We ran HSE06 on the YMnAu4(1 1 0) surface (P4/mmm) (10.0 Å thick film) and found that its magnetic moment is 0.75 Bohr magnetons per atom.
When a neutral titanium antisite on the tellurium site (TiTe) (next to 2 Ni and 2 Ti) in TiNi2Te3 (P2_1/m) (24-atom simulation cell, with respect to the elemental phases) is calculated with PET-OMat-S (machine-learned potential) (remark: doubtful: it includes the strain energy of another functional's geometry), the E_f is 2.67 eV.
When a (100) surface slab of YAuCuSi2 (thickness ~10 Å, Pd replacing the outermost Au atoms) is calculated with HISS, the vacuum work function is 4.40 eV.
We ran HSE06 on a neutral sulfur-site vacancy (VS) (next to 1 Co and 3 Cr) in CuCoCr4S8 (F-43m) (28-site supercell) and found that its D(E) averaged from about 0.4 eV below to about 0.4 eV above E_F is 0.034 states/eV per atom, its spin polarization near the Fermi level is 97.83 %, its total spin moment per cell is 30 Bohr magnetons and its largest local spin magnetic moment μ_spin is 3.007 Bohr magnetons.
When the Sc3AuAl2(1 1 0) surface (P4/mmm) (7.2 Å thick film) is calculated with HSE06 (remark: doubtful: it includes the strain energy of another functional's geometry), the surface formation energy is 1.35 J m-2.
We ran SevenNet-l3i5 (machine-learned potential) on K2GeF6 (Fm-3m) and found that its formation energy from the elements is -2.80 eV atom⁻¹. When K2GeF6 (P-3m1) is measured, the formation enthalpy is -2603 kJ/mol (at 298 K, by solution calorimetry).
When a sheet of BiInTe3 (P21/m) (1 layer) is calculated with PBEsol+D3, the EA is 4.68 eV.
When a neutral sulfur-site vacancy (VS) (site 2 of 3) in NbW3S3Se5 (Pm) (24-site supercell) is calculated with rVV10, the D(E) averaged from about 0.4 eV below to about 0.4 eV above E_F is 0.367 states/eV per atom.
When Zr10Ga6N (P-31m) is calculated with MACE-MPA-0 (machine-learned potential), the average volume per atom is 18.8 Å^3/atom.
We ran rVV10 on a two-dimensional structure of MnSnSe4 (P2/m) (3 layers thick) and found that its magnetic moment is 0.46 Bohr magnetons per atom.
We ran r2SCAN+D3(BJ) on Ge substituting for Ga in LaGaOSe2 (Pca21) (1 in 8) and found that its theoretical widest band gap in the vicinity of the Fermi level is 0.925 eV and its theoretical electronic gap between occupied and empty levels is 0.342 eV.
When a neutral arsenic-site vacancy (VAs) (next to 2 Hf, 3 La and 1 Zn) in LaZnHfAs3 (P2_1/m) (24-site supercell) is calculated with r2SCAN, the average nearest-neighbor outward relaxation at the defect site is -0.018 Å and the maximum change in position of a host atom is 0.559 Å.